Te2Se (P6_3mc) by DFT-HSE06 -> calculated band gap 0.59 eV
CuZn2GaTe4 (Pc) by DFT-HSE06 -> calculated band gap 1.57 eV
RhNbO4 (Pbcn) by r²SCANh -> calculated band gap 1.85 eV
LiCu2AsS4 (I-4) by DFT-HSE06 -> calculated band gap 1.71 eV
KAgS (P4/nmm) by rev-vdW-DF2 -> calculated band gap 0.65 eV
MgZn2Se3 (Cmc21) by HSEsol -> calculated band gap 2.82 eV
CdI2-type germanium disulphide by optB86b-vdW -> calculated band gap 0.57 eV; vs expt.: GeS2 (amorphous, glass): optical gap = 3.2 eV (approximate)
Rb2CaO2 (Pbcn) by DFT-HSE06 -> calculated band gap 3.50 eV
MnTi3O8 (P-4m2) by DFT-HSE06 -> calculated band gap 1.59 eV
Ba3Ca2Bi3 (P63/mcm) by r²SCAN+rVV10 -> calculated band gap 0.00 eV
KTaN2 (P4/nmm) by DFT-HSE06 -> calculated band gap 1.04 eV; vs expt.: KTaN2 (Pbca): band gap = 2.5 eV (powder, diffuse reflectance)
NaGaSb2 (P21/c) by r²SCAN+rVV10 -> calculated band gap 0.91 eV